Formula	Symmetry	System	experiment	Theory	Result
barium ruthenate	P6_3mc	-	-	r2SCAN	unit-cell parameter a 5.751 Å; unit-cell edge length c 5.077 Å
Y3ScIn4	-	(110) film, about 10 Å thick	-	PBEsol	unit-cell parameter a 5.143 Å; unit cell dimension b 14.81 Å; ⟨dNN⟩ 3.137 Å; out-of-plane distance between the outermost atoms 7.947 Å
CaMg2Co9	C2/m	Zn substituting for Mg, 1 in 6	-	PBEsol	unit-cell parameter a 8.337 Å; unit cell dimension b 4.813 Å; unit-cell edge length c 8.202 Å; average distance from the impurity site to the 16 nearest atoms 2.834 Å; change in cell volume per atom -0.710 %
YInSe3	R3m	-	-	r2SCAN+D3(BJ)	unit-cell parameter a 4.138 Å; unit-cell edge length c 28.96 Å; mass density 5.111 g/cc; ⟨dNN⟩ 2.651 Å; average interlayer distance d 9.653 Å
indium(III) antimonide	-	(110) surface slab, ~8 Å thick	-	PBEsol	unit-cell parameter a 4.634 Å; unit cell dimension b 11.26 Å; ⟨dNN⟩ 2.812 Å; out-of-plane distance between the outermost atoms 7.337 Å
MgPb2SnSe4	C2/m	-	-	r2SCAN	unit-cell parameter a 14.08 Å; unit cell dimension b 4.211 Å; unit-cell edge length c 7.344 Å; mass density 6.770 g/cc; ⟨dNN⟩ 2.877 Å; conventional unit cell angle β 100.3 degrees
Pd3Ge4	R-3m	substitutional Cd impurity at the Pd site (next to 7 Ge and 1 Pd), sublattice concentration 1/12	-	r2SCAN	unit-cell parameter a 3.973 Å; unit-cell edge length c 27.34 Å; average distance from the impurity site to the 8 nearest atoms 2.775 Å; change in cell volume per atom 2.290 %
Pt5Ni4Cu	P4/mmm	substitutional Ga impurity at the Pt site (site 1 of 3), 10% Ga substitution	-	PBEsol	unit-cell parameter a 2.683 Å; unit-cell edge length c 17.82 Å; average distance from the impurity site to the 12 nearest atoms 2.613 Å; change in cell volume per atom -0.819 %
Cd3ZnS4	P3m1	-	-	r2SCAN	unit-cell parameter a 4.061 Å; unit-cell edge length c 26.78 Å
rhombohedral perovskite lanthanum aluminum oxide	-	substitutional Ta impurity at the Al site, sublattice concentration 1/8	-	r2SCAN	unit-cell parameter a 5.454 Å; unit-cell edge length c 13.12 Å; average distance from the impurity site to the 6 nearest atoms 2.049 Å; change in cell volume per atom 3.311 %
La2Ir4Sn3Sb	C222	Ba substituting for La, 1 in 6	-	PBEsol	unit-cell parameter a 6.366 Å; unit cell dimension b 6.378 Å; unit-cell edge length c 10.68 Å; average distance from the impurity site to the 16 nearest atoms 3.494 Å; change in cell volume per atom 0.879 %
nickel(II) orthosilicate	Fd-3m	substitutional Cr impurity at the Ni site, sublattice concentration 1/16	-	r2SCAN	unit-cell parameter a 8.051 Å; average distance from the impurity site to the 6 nearest atoms 2.006 Å; change in cell volume per atom 0.337 %
Ru3Co5	Cmm2	-	-	r2SCAN	unit-cell parameter a 5.167 Å; unit cell dimension b 8.230 Å; unit-cell edge length c 4.483 Å
hexagonal YGaO3	P63cm	As substituting for Ga, 1 in 6	-	HSE06	unit-cell parameter a 6.217 Å; unit-cell edge length c 11.44 Å; average distance from the impurity site to the 5 nearest atoms 2.080 Å; change in cell volume per atom 3.920 %
MgAuBiTe3	P2_1/m	substitutional Na impurity at the Mg site, sublattice concentration 1/4	-	r2SCAN	unit-cell parameter a 8.881 Å; unit cell dimension b 4.413 Å; unit-cell edge length c 9.781 Å; average distance from the impurity site to the 6 nearest atoms 3.175 Å; change in cell volume per atom 3.359 %
FGT	P6_3/mmc	-	a = 3.991, c = 16.396 Å (hexagonal layered, diffraction)	r2SCAN+D3(BJ)	unit-cell parameter a 4.034 Å; unit-cell edge length c 16.54 Å
VW4CN4	P3m1	substitutional P impurity at the N site (site 4 of 4), sublattice concentration 1/16	-	r2SCAN	unit-cell parameter a 2.876 Å; unit-cell edge length c 14.19 Å; average distance from the impurity site to the 6 nearest atoms 2.332 Å; change in cell volume per atom 2.431 %
YFe4P12	Im-3	substitutional Se impurity at the P site, 8.33% Se substitution	-	r2SCAN	unit-cell parameter a 7.812 Å; average distance from the impurity site to the 4 nearest atoms 2.375 Å; change in cell volume per atom 2.137 %
La5Cu2Bi	I4/mcm	substitutional Sn impurity at the Bi site, sublattice concentration 1/4	-	r2SCAN	unit-cell parameter a 8.397 Å; unit-cell edge length c 13.57 Å; average distance from the impurity site to the 10 nearest atoms 3.458 Å; change in cell volume per atom -0.340 %
Ba3Rh2O7	I4/mmm	-	-	r2SCAN	unit-cell parameter a 4.011 Å; unit-cell edge length c 21.38 Å
Nb3Sb2Te5	I-43m	substitutional W impurity at the Nb site, sublattice concentration 1/12	-	r2SCAN	unit-cell parameter a 9.880 Å; average distance from the impurity site to the 9 nearest atoms 2.906 Å; change in cell volume per atom -0.431 %
La2Pd3InGa4	C222	-	-	PBEsol	unit-cell parameter a 6.083 Å; unit cell dimension b 6.128 Å; unit-cell edge length c 10.66 Å
Sb4SSeTe4	R3m	-	-	r2SCAN+D3(BJ)	unit-cell parameter a 4.170 Å; unit-cell edge length c 60.09 Å
NbMo3S4Se4	P-6m2	substitutional Sb impurity at the Mo site (next to 3 S and 3 Se), 8.33% Sb substitution	-	r2SCAN+D3(BJ)	unit-cell parameter a 3.312 Å; unit-cell edge length c 25.06 Å; average distance from the impurity site to the 6 nearest atoms 2.595 Å; change in cell volume per atom 1.970 %
Sr2Pd4CuSi3	P-4m2	-	-	r2SCAN	unit-cell parameter a 4.315 Å; unit-cell edge length c 9.926 Å
HfTiTa2Ge2	I4mm	substitutional Nb impurity at the Ta site, sublattice concentration 1/10	-	r2SCAN	unit-cell parameter a 3.826 Å; unit-cell edge length c 14.48 Å; average distance from the impurity site to the 12 nearest atoms 2.887 Å; change in cell volume per atom 0.003 %
CaMgGe	Pnma	substitutional P impurity at the Ge site, sublattice concentration 1/8	-	r2SCAN	unit-cell parameter a 7.411 Å; unit cell dimension b 4.411 Å; unit-cell edge length c 8.405 Å; average distance from the impurity site to the 9 nearest atoms 2.996 Å; change in cell volume per atom -0.943 %
Zr7TaHg8	I4/mmm	middle dopant–dopant configuration	-	r2SCAN	unit-cell parameter a 8.831 Å; unit-cell edge length c 17.11 Å; d_min(Ta–Ta) 4.309 Å
Na2MnTeO6	R3	-	-	r2SCAN	unit-cell parameter a 5.109 Å; unit-cell edge length c 15.85 Å
Ge2AlTaO6	-	substitutional Cu impurity at the Ge site in a sheet, sublattice concentration 1/6	-	r2SCAN	unit-cell parameter a 4.999 Å; out-of-plane distance between the outermost atoms 4.080 Å; average distance from the impurity site to the 3 nearest atoms 1.902 Å; ΔA_atom/A_atom 1.426 %
Sn2TiO4	P42/mbc	Ni substituting for Sn, 1 in 8	-	HSE06	unit-cell parameter a 8.482 Å; unit-cell edge length c 5.936 Å; average distance from the impurity site to the 3 nearest atoms 1.874 Å; change in cell volume per atom -0.958 %
antiperovskite tetracobalt nitride	-	substitutional Cl impurity at the N site, sublattice concentration 1/8	-	PBEsol	unit-cell parameter a 3.691 Å; change in cell volume per atom 1.711 %